Computed values

| crystal | space group | case | functional | remark | result | expt. |
|---|---|---|---|---|---|---|
| InSbSe3 | - | sheet | TPSS | - | calculated widest gap near the Fermi level 0.551 eV; calculated gap between filled and empty levels 0.551 eV | - |
| MgPbSSe | P-6m2, no. 187 | substitutional phosphorus impurity at the sulfur site (P_{S}) (next to 6 Mg), substitution level 1/8 | M08-SO | doubtful | calculated widest gap near the Fermi level 2.036 eV; calculated gap between filled and empty levels 2.036 eV | - |
| WMoSSe3 | - | neutral Se vacancy (site 2 of 3) in a sheet, 36-atom cell | HISS | - | calculated widest gap near the Fermi level 1.756 eV; calculated gap between filled and empty levels 1.756 eV | - |
| MgBeSi2As4 | I-4, no. 82 | substitutional tin impurity at the silicon site (Sn_{Si}) (site 2 of 2), substitution level 1/16 | r²SCAN+SOC | - | calculated widest gap near the Fermi level 1.361 eV; calculated gap between filled and empty levels 1.361 eV | - |
| zinc-blende HgTe | - | substitutional antimony impurity at the mercury site (Sb_{Hg}), substitution level 1/16 | HSE06 | - | calculated widest gap near the Fermi level 0.489 eV; calculated gap between filled and empty levels 0.000 eV | undoped HgTe (F-43m): band gap = 0.0 eV (300 K) |
| BaAl2Ti2O8 | P-3, no. 147 | - | HSE06 | - | calculated widest gap near the Fermi level 6.566 eV; calculated gap between filled and empty levels 6.566 eV | - |
| Cd2ZnS2Te | P3m1, no. 156 | neutral tellurium-on-cadmium antisite defect (Te_{Cd}) (site 1 of 4), 36 atoms/cell | DSH | - | calculated widest gap near the Fermi level 1.883 eV; calculated gap between filled and empty levels 1.883 eV | - |
| Sn3GeO8 | Pmmm, no. 47 | neutral oxygen vacancy defect (Vac_{O}) (site 1 of 4), 24 atoms/cell | LDA | - | calculated widest gap near the Fermi level 0.775 eV; calculated gap between filled and empty levels 0.775 eV | - |
| HfSnO4 | Pmmm, no. 47 | neutral hafnium vacancy defect (Vac_{Hf}) (site 2 of 2), 24 atoms/cell | DD-RSH-CAM | doubtful | calculated widest gap near the Fermi level 2.530 eV | - |
| Sb2SSeTe | P1, no. 1 | neutral selenium vacancy defect (Vac_{Se}) (site 1 of 3), 30 atoms/cell | BEEF-vdW | - | calculated widest gap near the Fermi level 0.599 eV; calculated gap between filled and empty levels 0.599 eV | - |
| MgZn2O3 | Amm2, no. 38 | neutral magnesium-on-zinc antisite defect (Mg_{Zn}) (site 4 of 4), 24 atoms/cell | HSE06 | - | calculated widest gap near the Fermi level 3.076 eV; calculated gap between filled and empty levels 3.076 eV | MgZn2O3 (alloy, P63mc): band gap = 3.99 eV (film, optical transmission) |
| CaTeO4 | Pbcn, no. 60 | substitutional zinc impurity at the calcium site (Zn_{Ca}), substitution level 1/8 | DD-PBE0 | - | calculated widest gap near the Fermi level 5.322 eV; calculated gap between filled and empty levels 5.322 eV | - |